First-principles data

We ran GLLB-SC on CuPt-ordered GaAlAs2 in R3m and found that its computed band gap is 1.3 eV.
In the lab, unstrained HfSiO4 (amorphous) shows a band gap of 6.0 eV. We ran HSE06@PBE on HfSiO4 in I-4m2 (+1.5% biaxial strain in the (001) plane, other dimensions held) and found that its computed band gap is 5.9 eV.
We ran PBE on TiSi2O6 in C2, No. 5 and found that its ρ_calc is 2.405 g/cm^3, its average nearest-neighbor distance ⟨dNN⟩ is 1.651 Å, its cell parameter a is 9.475 Å, its unit cell dimension b is 5.055 Å, its c-axis length is 5.769 Å and its lattice parameter β (conventional cell) is 91.20 deg.
When NiIr2TiSi4 in Pm, No. 6 is calculated with PBE, the cell parameter a is 4.833 Å, the unit cell dimension b is 3.776 Å, the c-axis length is 6.316 Å, the ρ_calc is 8.806 g/cm^3, the average nearest-neighbor distance ⟨dNN⟩ is 2.354 Å and the lattice parameter β (conventional cell) is 99.30 deg.
We ran EAM (force field) on CuFe in R-3m and found that its mean atomic volume is 12 Å3/atom.
We ran PBE on HfMoN2 in P3m1 and found that its enthalpy of formation is -0.8 eV atom⁻¹.
When AlGa2N3 in P3m1, No. 156 is calculated with PBEsol, the mean atomic volume is 11 Å3/atom.
When AgP2 in P21/c, No. 14 (+1.5% shear, axes [001] and [010]) is calculated with PBE, the minimum optical phonon frequency ω_min at the Γ point (imaginary modes negative) is 50.64 cm^-1.
We ran rigid-ion Morse (force field) on BaSrTi2O6 in P4/mmm (-1.5% uniaxial strain along [001]) and found that its elastic strain energy is 1.381 meV atom⁻¹ and its σ (uniaxial, tension positive) is -2.387 GPa.
When ReSeTe in P63mc, No. 186 is calculated with PW91, the density of electronic states g(E) within roughly 0.2 eV on either side of the Fermi level is 0.819 states/eV per atom.
When Al2CuTa in I-4m2, No. 119 is calculated with vdW-DF-C09 (remark: doubtful: it includes the strain energy of another functional's geometry), the enthalpy of formation is -0.1 eV atom⁻¹.
When SnHfS3O in Cm, No. 8 is calculated with PBE, the electron effective mass m* is 0.40 m_e.
When HfCr2CN2 in P-3m1 (at 2 GPa) is calculated with PBE (remark: doubtful), the density of electronic states g(E) within roughly 0.4 eV on either side of the Fermi level is 0.623 states/eV per atom.
We ran LDA on a sheet of AlN and found that its valence band maximum below the vacuum level is 5.6 eV.
When VTi3S8 in P2/m, No. 10 is calculated with PBE+D3(BJ), the enthalpy of formation is -1.3 eV atom⁻¹.
Measurements on GeSe (Pnma) find a volume of 22.57 Å³/atom (diffraction). We ran r²SCAN on cubic GeSe and found that its mean atomic volume is 22 Å3/atom.